First-principles data

At the rev-vdW-DF2 level, gamma-GeTe (+4.5% shear strain between [001] and [010]) shows a ΔE vs. the undeformed cell of 9.594 meV per atom and a shearing stress (τ) of 2.633 GPa. At the PBEsol level, a sheet of Bi4Sb2Te9 shows a direction-averaged hole mass mh (harmonic mean) of 0.481 m_e. According to AM05, Fe2MnNi6Pt3 [Pmm2, no. 25] has a calculated E_gap of 0.00 eV. At the r2SCAN level, C6Nb5Ta [P-6, no. 174] (-2% biaxial strain in the (0001) plane) (remark: doubtful: the cell's symmetry or starting geometry may have kept it from a lower structure) shows a mean nearest-neighbor separation of 2.156 Å, a minimum first-shell coordination distance d_min of Nb of 2.140 Å and a distance from Nb to its farthest first-shell neighbor of 2.192 Å. At the WC level, Pt3NiGeSi3 [Pm] (at 16 GPa) shows a density of electronic states g(E) within roughly 0.2 eV on either side of the Fermi level of 0.243 states/eV per atom. According to rev-vdW-DF2, HfSe6Sn2 [P-3m1, no. 164] has a crystal density of 6.336 g/cm³, a mean nearest-neighbor separation of 2.719 Å, a lattice parameter a of 3.817 Å, a lattice parameter c of 18.48 Å and an average nearest-neighbor distance at the 6-coordinate Sn site of 2.732 Å. At the SevenNet-0 (machine-learned potential) level, CNTaW [Pmm2, no. 25] shows an atomic volume of 11.0 Å3/atom. At the PBEsol level, I2O6Zn [P2_1, no. 4] (+1.5% biaxial strain in the (001) plane) shows an atomic volume of 14.5 Å3/atom. According to r2SCAN, HfN6TaV4 [P3m1, no. 156] (-2.4% biaxial strain in the (10-10) plane, other dimensions held) has a density of electronic states g(E) within roughly 0.4 eV on either side of the Fermi level of 0.653 states/eV per atom and a direction-averaged in-plane stress σip (positive for tension) of -19.83 GPa. As measured, MgO3Zn2 (alloy, P63mc) has a band gap of 3.99 eV (film, optical transmission). According to PBEsol, MgO3Zn2 [Cm, no. 8] (Cm order with 50% unlike pairs) has a calculated E_gap of 1.50 eV. At the r2SCAN level, AlO3Sc [C2/m, no. 12] (-1.6% biaxial strain in the (001) plane) shows a calculated direct band gap of 5.072 eV. According to LDA, Ag2BiLi4Sb [P4/nmm, no. 129] has a density of electronic states g(E) within roughly 0.4 eV on either side of the Fermi level of 0.170 states/eV per atom. At the PBEsol+D3 level, Ge3O8Si [Immm, no. 71] shows an atomic volume of 9.1 Å3/atom. According to PBEsol, CaO6PbTiZr [Pm, no. 6] (+3% biaxial strain in the (010) plane, other dimensions held) has a mean nearest-neighbor separation of 2.017 Å, a minimum first-shell coordination distance d_min of Ti of 1.743 Å and a distance from Ti to its farthest first-shell neighbor of 2.066 Å. Measurements on LiO3Ta (R3c) find a smallest direct gap of 4.9 eV (298 K). At the GW (G0W0@PBE) level, LiNbO3-type LiO3Ta shows a calculated direct band gap of 5.417 eV. At the PBEsol level, a sheet of Ga shows a density of electronic states g(E) within roughly 0.4 eV on either side of the Fermi level of 0.399 states/eV per atom and a highest phonon frequency at q = 0 for the cell used in the calculation of 208.8 1/cm. Measurements on unstrained KMgF3 (Pm-3m) find a volume of 12.70 Å³/atom (diffraction). According to PBEsol, perovskite KMgF3 [Pm-3m] (+1% biaxial strain in the (001) plane) has an atomic volume of 12.8 Å3/atom. As measured, unstrained AlF6K2Na (Fm-3m) has a highest zone-centre phonon of 590 cm⁻¹ (infrared band). According to PBEsol, AlF6K2Na [Fm-3m, no. 225] (+2% biaxial strain in the (111) plane) (remark: without LO-TO splitting) has a highest phonon wavenumber at q = 0 (without LO–TO splitting) of 563 1/cm. According to PBE, AlAu3 [Pm-3m, no. 221] (on the lattice of Au3Mg) has a density of electronic states g(E) within roughly 0.2 eV on either side of the Fermi level of 0.337 states/eV per atom, an average vF of 10.71 10⁵ m/s, a Hill shear modulus of 18.33 GPa, a VRH-averaged elastic modulus E of 52.15 GPa, a C11 of 125.8 GPa and a C12 of 105.2 GPa. At the PBE level, CoNiRu2Si8 [Cm, no. 8] (-2% uniaxial strain along [010]) shows a density of electronic states g(E) within roughly 0.4 eV on either side of the Fermi level of 0.286 states/eV per atom. According to PBE, AuCl2Li [P3m1, no. 156] (remark: doubtful) has a direction-averaged optical dielectric constant of 3.782. According to PET-OMAD-S (machine-learned potential), BN [Fmm2, no. 42] (remark: doubtful: it includes the strain energy of another functional's geometry) has a structural energy difference relative to the P63/mmc form of -5.19 meV per atom. At the PBE level, BrNV [Cmmm, no. 65] (on the lattice of NbNBr) shows a mean nearest-neighbor separation of 2.205 Å and an average distance from the V site to its first coordination shell of 2.069 Å. According to MACE-MPA-0 (machine-learned potential), a sheet of CdGeCl6 has a wavenumber of the lowest-lying optical phonon at the Brillouin zone centre (negative if imaginary) of 50.13 1/cm.